Simulation summary

DFT (LDA) gives Cs2PbSnI6 (Pmc21) (+1.5% (001) biaxial strain, out-of-plane dimension fixed) an average distance from each atom to its closest neighbor of 3.248 Å, a shortest Pb–X distance (X in the first shell) of 3.062 Å and a first-shell Pb bond distance (max.) of 3.328 Å.

DFT (r2SCAN) predicts that a sheet of SnO (+1% uniaxial strain along a shortest lattice vector, other dimensions held) has an average distance from each atom to its closest neighbor of 2.227 Å, a vertical height h between the lowest and highest atoms of 2.342 Å, a shortest Sn–X distance (X in the first shell) of 2.227 Å and a first-shell Sn bond distance (max.) of 2.233 Å.

HSEsol predicts that InB3P4 (P-43m) has a calculated energy gap of 0.50 eV.

DFT (PBEsol) gives TaNbRu6 (P4/mmm) (remark: without LO-TO splitting) a top zone-centre optical mode of 211 1/cm.

DFT (PBEsol) gives Fe2CoNi (P4/mmm) ((001) biaxial strain, ε = +0.5%) a magnetic moment per atom of 2.00 μB per atom.

DFT (PBE) gives GeCSi10 (Cm) (remark: without LO-TO splitting) a top zone-centre optical mode of 664 1/cm.

MACE-MPA-0 (machine-learned potential) gives ordered Hf0.25Zr0.5Ti0.25O2 (I-42m) ((110) biaxial strain, ε = -3%) (remark: without LO-TO splitting) a top zone-centre optical mode of 729 1/cm.

DFT (PBEsol) predicts that Ba3RhVO7 (I4mm) has a ρ of 6.729 g/cm3, an average distance from each atom to its closest neighbor of 2.131 Å, a cell parameter a of 4.004 Å, a c lattice constant of 20.87 Å and an average V-site bond length (6 nearest neighbors) of 1.947 Å.

DFT (r2SCAN) predicts that Nb3Mo3AgAl (Pmm2) (uniaxially strained by +2.4% along [010]) has a cell parameter a of 5.067 Å, a unit-cell parameter b of 5.234 Å, a c lattice constant of 5.041 Å, a ρ of 8.713 g/cm3, an average distance from each atom to its closest neighbor of 2.562 Å and a shortest Mo–X distance (X in the first shell) of 2.440 Å.

MACE-MPA-0 (machine-learned potential) gives Fe2ZnHgSb4 (P-3m1) an average volume per atom of 21.3 Å3/atom.

In the lab, BP (F-43m) shows a smallest direct gap of 4.25 eV (film, photo- and electroreflectance). HSEsol gives zinc-blende boron phosphide (F-43m) a calculated lowest direct bandgap of 4.338 eV.

PBE0@PBE gives ordered YIn0.5Ga0.5O3 (P-6m2) ((0001) biaxial strain, ε = +1%) a calculated energy gap of 4.64 eV.

vdW-DF-cx predicts that Ca2SrP2O8 (R-3m) has a calculated lowest direct bandgap of 5.498 eV.

GW (G0W0@PBE) gives Sc3In2GaN6 (R3) a calculated energy gap of 2.20 eV.

DFT (PBE) predicts that Nb2W3C2N3 (P-6m2) ((0001) biaxial strain, ε = +2%) has an electronic density of states near the Fermi level (within about 0.2 eV) of 0.273 states/eV per atom, a strain energy of 19.48 meV atom⁻¹ and a mean in-plane normal stress in the tension-positive convention of 14.13 GPa.

revTPSS gives FeCo2Pt (P2/m) (sheared by +3.38% between the [010] and [100] axes) a magnetic moment per atom of 1.65 μB per atom.

DFT (PBE) gives GeHf3O8 (Pmmm) a ρ of 8.347 g/cm3 and a cell parameter a of 3.169 Å.

DFT (LDA) predicts that Li2TiTeO6 (R3) (remark: doubtful: it includes the strain energy of another functional's geometry) has a formation energy from the elements of -2.35 eV/atom.

hybrid DFT (HSE06) gives PbFCl-type yttrium oxychloride a calculated lowest direct bandgap of 6.553 eV.

SevenNet-0 (machine-learned potential) predicts that TaWC2 (Imm2) has an average volume per atom of 11.1 Å3/atom.

DFT (PBE) predicts that ordered Cs0.5Li1.5S (P-3m1) has a formation energy from the elements of -1.04 eV/atom.

rSCAN predicts that Li5TaO5 (C2/m) (+1.6% uniaxial strain along [100]) has a calculated lowest direct bandgap of 4.383 eV.

In experiments on Cu2O (Pn-3m), the Poisson's ratio is 0.455 (Cu2O type, Hill average from single-crystal elastic constants, ultrasonic pulse) and the longitudinal speed of sound is 4.5 km/s (single crystal). DFT (PBEsol) gives cuprite dicopper oxide an isotropic Poisson ratio (VRH) of 0.479 and a vL (polycrystal) of 4.683 km s⁻¹.

mBJ gives MgAl2HfO6 (P4/mmm) (pressurized to 6 GPa) a mh* (harmonic average over directions) of 1.874 m0.